Calculated properties

We ran r2SCAN+rVV10 on KOsO3 (space group Pm-3m) and found that its maximum local moment m_max is 0.97 μB, its magnetization is 0.00 T and its energetic preference for ferromagnetism over the lowest-lying alternative ordering is -180 meV per magnetic atom.
When Ta2NiSe (space group P4/nmm) is calculated with r2SCAN+rVV10 (remark: the magnetic order is undecided), the maximum local moment m_max is 0.28 μB, the magnetization is 0.11 T, the magnitude of the spin polarization at the Fermi level is 33 % and the energetic preference for ferromagnetism over the lowest-lying alternative ordering is -1 meV per magnetic atom.
We ran r²SCAN on NpP2 (space group I4mm) and found that its maximum local moment m_max is 3.07 μB, its magnetization is 0.02 T, its magnitude of the spin polarization at the Fermi level is 7 % and its energetic preference for ferromagnetism over the lowest-lying alternative ordering is -9 meV per magnetic atom.
We ran r²SCAN on CaMn3Si2 (space group P6/mmm) and found that its maximum local moment m_max is 3.13 μB, its magnetization is 0.00 T, its magnitude of the spin polarization at the Fermi level is 0.0 % and its energetic preference for ferromagnetism over the lowest-lying alternative ordering is -103 meV per magnetic atom.
When NiFe4O8 (space group C2/m) is calculated with r2SCAN+U, the maximum local moment m_max is 3.71 μB, the magnetization is 0.00 T, the magnitude of the spin polarization at the Fermi level is 100 % and the energetic preference for ferromagnetism over the lowest-lying alternative ordering is -163.1 meV per magnetic atom.
We ran r2SCAN+rVV10 on Rb2CuFeCl6 (space group Fm-3m) and found that its maximum local moment m_max is 3.85 μB, its magnetization is 0.00 T and its energetic preference for ferromagnetism over the lowest-lying alternative ordering is -74 meV per magnetic atom.
We ran r²SCAN on Pd2O3 (space group R-3c) (remark: the magnetic order is undecided) and found that its maximum local moment m_max is 0.12 μB, its magnetization is 0.08 T, its magnitude of the spin polarization at the Fermi level is 8 % and its energetic preference for ferromagnetism over the lowest-lying alternative ordering is 1 meV per magnetic atom.
We ran r2SCAN+U+rVV10 on thortveitite-type manganese pyrophosphate (space group C2/m) and found that its maximum local moment m_max is 4.24 μB, its magnetization is 0.00 T and its energetic preference for ferromagnetism over the lowest-lying alternative ordering is -3 meV per magnetic atom.
We ran r2SCAN+U on CdNi2O3 (space group P-3m1) and found that its maximum local moment m_max is 1.69 μB, its magnetization is 0.00 T and its energetic preference for ferromagnetism over the lowest-lying alternative ordering is -53 meV per magnetic atom.
When O'3-sodium nickel oxide (space group C2/m) is calculated with HSE06+D3, the maximum local moment m_max is 0.85 μB, the magnetization is 0.31 T and the energetic preference for ferromagnetism over the lowest-lying alternative ordering is 0.0 meV per magnetic atom. Experimentally, NaNiO2 (C2/m) has an ordered moment of 1 μB (monoclinic Jahn-Teller distorted layered structure, powder, for Ni, neutron diffraction).
When double perovskite Pr2CoTiO6 is calculated with r2SCAN+U (remark: 4f moments left out), the maximum local moment m_max is 2.60 μB, the magnetization is 0.00 T and the energetic preference for ferromagnetism over the lowest-lying alternative ordering is -4 meV per magnetic atom.
We ran GGA-PBE on MnSe (space group Cmcm) and found that its maximum local moment m_max is 3.61 μB, its magnetization is 0.00 T, its magnitude of the spin polarization at the Fermi level is 0.0 % and its energetic preference for ferromagnetism over the lowest-lying alternative ordering is -311 meV per magnetic atom.